Formula	Space group	Case	Theory	Remark	Result	experiment
monoclinic SrGe5Te6	C2/m	at the lattice parameters of SrSn5Te6	PBEsol	-	electron effective mass 0.18 m_e	-
tetragonal Sr2TiRuO6	P4/mmm	P4/mmm configuration, 33% heteroatomic pairs	r2SCAN	-	average volume per atom 12.0 A^3/atom	-
BaSn7P10	P1	-	PET-MAD-S 1.6+D3(BJ) (machine-learned potential)	-	isotropic shear modulus μ (Hill approximation) 17.09 GPa; Young's modulus E in the Hill approximation 44.44 GPa; isotropic Poisson ratio (VRH) 0.300; polycrystalline longitudinal sound velocity 3.622 km s⁻¹; polycrystalline transverse sound velocity 1.936 km s⁻¹; elastic Debye temperature θD 217.7 K	-
Hf4Pd2AgAu5	I4mm	I4mm order with 10% unlike pairs	MGGAC	-	D(E) averaged from about 0.4 eV below to about 0.4 eV above EF 0.346 states/eV per atom	-
monoclinic ditantalum pentoxide (Ta2O5)	C2/m	+1.2% [100] uniaxial strain	PBEsol	-	calculated direct band gap 3.305 eV	unstrained Ta2O5 (Amm2): band gap 4.0 eV (powder, diffuse reflectance)
orthorhombic TaMnNi5Rh	Pmmm	+1.6% uniaxial deformation along [010], cell otherwise fixed	vdW-DF-C09	-	calculated band gap 0.00 eV	-
rhombohedral TaCr3S8	R-3m	all spins aligned parallel	LDA	-	D(E) averaged from about 0.4 eV below to about 0.4 eV above EF 0.592 states/eV per atom; spin polarisation in the vicinity of the Fermi level 56.94 %; maximum atom-resolved spin moment 2.061 μB	-
L12 VPd3	-	-	MACE-MPA-0 (machine-learned potential)	-	average volume per atom 15.0 A^3/atom	VPd3 (I4/mmm): volume 14.34 Å³/atom (diffraction)
C11b niobium disilicide	-	under +2.25% shear between [100] and [001]	HSE03	-	D(E) averaged from about 0.2 eV below to about 0.2 eV above EF 0.258 states/eV per atom; mean Fermi speed 8.091 10⁵ m/s	-
Ta4SiC2P	P-6m2	-	PET-OMat-S (machine-learned potential)	without LO-TO splitting	ω_max(Γ) 625 1/cm	-
tetragonal Mg2Ni8ZnAu	P-4m2	-	PET-OMat-S (machine-learned potential)	without LO-TO splitting	ω_max(Γ) 374 1/cm	-
tetragonal Ir8Ni	I4/mmm	+1.5% [100] uniaxial strain	HSE06	-	D(E) averaged from about 0.2 eV below to about 0.2 eV above EF 0.859 states/eV per atom; E_strain 4.960 meV per atom; axial stress under uniaxial loading (tensile positive) 7.574 GPa	-